Simulation summary

Within PBEsol, Cs₂Na₂SiO₄ (space group P-1, #2) (remark: doubtful: it includes the strain energy of another functional's geometry) is found to have a heat of formation of -2.14 eV/atom. The neutral point defect V_Ta (site 2 of 2) in Ta₂TiMoS₈ (space group Pmm2, #25) (24-atom cell, from the pure elements) was studied in optB88-vdW (remark: doubtful: it includes the strain energy of another functional's geometry), where its defect formation energy equals 5.31 eV. Within PBEsol+D3(BJ), the MgZn₃O₄(11-20) surface (space group P3m1, #156) (8.1 Å film) is found to have an ionization potential of 5.94 eV. Within PBE+D3(BJ), a sheet of InGaTe2 (space group Pm) (1 layer) is found to have an average electron effective mass of 0.29 mₑ. The point defect Co_In in delafossite CuInO₂ (space group R-3m, #166) (1 in 7) was studied in PBE, where its net spin magnetic moment per cell equals 4 Bohr magnetons and its maximum spin magnetic moment on a single atom equals 2.732 Bohr magnetons. Within PW91, the point defect Hf_Zr (11-fold site) in Zr₆CuBi₂ (space group P-62m, #189) (16.7% Hf) is found to have a density of states within about 0.4 eV of the Fermi energy of 0.801 states/eV per atom. The point defect Si_P in Pd₃P₂S₈ (space group P-3m1, #164) (1 in 4) was studied in SevenNet-l3i5+D3(BJ) (machine-learned potential), where its substitution energy E_sub equals -0.54 eV. Within r2SCAN, the neutral point defect Mo_Ti in TiMoS₂Se₂ (space group P3m1, #156) (24-atom cell, from the pure elements) (remark: doubtful: it includes the strain energy of another functional's geometry) is found to have a defect formation energy of 1.90 eV. Within r2SCAN, the KSbS₂(001) surface (space group C2/c, #15) (8.8 Å film) is found to have an average distance from each atom to its closest neighbor of 2.611 Å, a film thickness t from the outermost nuclear positions of 6.450 Å and a minimum atomic pair distance r_min of 2.352 Å. The point defect La_Mg (site 1 of 2) in MgZn₂O₃ (space group P3m1, #156) (1 in 6) was studied in r2SCAN, where its unit-cell edge length a equals 3.318 Å, its cell parameter along the c axis equals 15.60 Å, its average bond length at the dopant site (4 nearest neighbors) equals 2.302 Å and its relative variation of the volume per atom equals 4.603 %. The neutral point defect V_Co in CoNiSi₄ (space group Pmmn, #59) (24-atom cell, from the pure elements) was studied in LDA (remark: doubtful: it includes the strain energy of another functional's geometry), where its defect formation energy equals 3.06 eV. Within PBE, Cd4S3Te (space group Pmm2) is found to have a Voigt–Reuss–Hill shear modulus of 16.11 GPa, an E_VRH of 43.46 GPa, a Poisson's ratio (Hill) of 0.349, an aggregate compressional wave velocity VP of 3.754 km s⁻¹, a shear sound speed (polycrystalline) of 1.807 km s⁻¹ and a Debye temperature from elastic constants of 198.4 K. The point defect Au_Mg in MgSiN₂ (space group R-3m, #166) (1 in 7) was studied in r2SCAN, where its substitution energy E_sub equals 7.51 eV. B substituting for C in otavite (CdCO3) (space group R-3c) (25% B) was studied in r2SCAN, where its unit-cell edge length a equals 4.962 Å, its cell parameter along the c axis equals 16.34 Å, its average bond length at the dopant site (3 nearest neighbors) equals 1.363 Å and its relative variation of the volume per atom equals 0.284 %. the CdAs(010) surface (space group Pbca, #61) (7.8 Å film) was studied in PBEsol, where its ionization potential equals 4.61 eV. CsTlI2 (space group P-3m1) was studied in PBE, where its unit-cell edge length a equals 5.176 Å, its cell parameter along the c axis equals 9.007 Å, its crystallographic density Dx equals 4.696 g cm⁻³, its average distance from each atom to its closest neighbor equals 3.681 Å and its minimum atomic pair distance r_min equals 3.616 Å. Fe₂PtPd (space group I4/mmm, #139) was studied in PET-OMat-S (machine-learned potential) (remark: without LO-TO splitting), where its highest optical phonon frequency at Γ equals 255 1/cm. Within revTPSS, a two-dimensional (2D) nanosheet of In₆Ga₂Se₆TeS (remark: doubtful) is found to have a conduction band minimum below the vacuum level of 4.21 eV. Within r2SCAN, the neutral point defect S_Se (site 2 of 3) in Cd₆SSe₅ (space group R3, #146) (24-atom cell) is found to have a calculated maximum bandgap in the neighbourhood of the Fermi energy of 1.158 eV and a calculated HOMO-LUMO energy gap ΔEHL of 1.158 eV. Within PBE, the point defect Ga_Si in LaMn₂Si₂ (space group I4/mmm, #139) (1 in 10) is found to have a density of states within about 0.4 eV of the Fermi energy of 0.715 states/eV per atom, a spin polarization around the Fermi energy of -25.16 %, a net spin magnetic moment per cell of 18.55 Bohr magnetons and a maximum spin magnetic moment on a single atom of 2.037 Bohr magnetons. Within PBE, SrZrAl₂Ge₂ (space group Imm2, #44) is found to have a heat of formation of -0.33 eV/atom. Within PBEsol, In3GaAl2Sb6 (space group P-4m2) is found to have a unit-cell edge length a of 4.488 Å and a cell parameter along the c axis of 18.89 Å. Rh2O3(II)-type In₂O₃ was studied in PBEsol (remark: doubtful), where its harmonic mean of the directional hole effective masses equals 2.166 mₑ. Ti₈CN₃ (space group C222, #21) was studied in MACE-MPA-0 (machine-learned potential), where its enthalpy of mixing ΔH_mix from the I41/amd end members Ti₂N and Ti₂C equals 4.326 meV atom⁻¹. The neutral point defect Ge_Si in SnGe₄Si (space group P3m1, #156) (24-atom cell, from the pure elements) was studied in PBEsol, where its defect formation energy equals -0.13 eV. alpha-PbO2-type SnO₂ (space group Pbcn, #60) was studied in PBEsol, where its average volume per atom equals 11.9 Å³/atom. In the lab, SnO2 (P42/mnm) shows a volume of 11.97 Å³/atom (diffraction). HfTiO4 (space group P21) was studied in SevenNet-l3i5 (machine-learned potential), where its heat of formation equals -3.25 eV/atom. Measurements on HfTiO4 (orthorhombic alpha-PbO2 type, disordered, Pbcn) find a formation enthalpy of -2034 kJ/mol, or -3.513 eV/atom (powder, 298 K, oxide-melt solution calorimetry with tabulated oxide enthalpies). The (110) surface of ZnTe (space group F-43m) (10.7 Å film) was studied in HSE06, where its calculated band-gap energy equals 2.55 eV. When bulk ZnTe (cubic, F-43m) is measured, the band gap is 2.26 eV (300 K). The point defect Sb_Se (site 4 of 7) in In₇GaTeSe₇ (space group P3m1, #156) (1 in 28) was studied in MACE-MPA-0+D3(BJ) (machine-learned potential), where its substitution energy E_sub equals 1.56 eV. The point defect Cl_Se in Ge₄SSeTe₂ (space group Pm, #6) (1 in 4) was studied in PBEsol, where its unit-cell edge length a equals 4.119 Å, its b-axis length equals 4.050 Å, its cell parameter along the c axis equals 11.47 Å, its average bond length at the dopant site (6 nearest neighbors) equals 3.017 Å and its relative variation of the volume per atom equals 0.196 %. The point defect Zr_Hf in HfMoN₂ (space group P-6m2, #187) (25% Zr) was studied in WC, where its density of states within about 0.4 eV of the Fermi energy equals 0.293 states/eV per atom. the NbCr₃C₄(100) surface (space group C2/m, #12) (9.6 Å film) was studied in PBE, where its density of states within about 0.2 eV of the Fermi energy equals 0.674 states/eV per atom, its spin polarization around the Fermi energy equals 25.03 % and its maximum spin magnetic moment on a single atom equals 1.498 Bohr magnetons.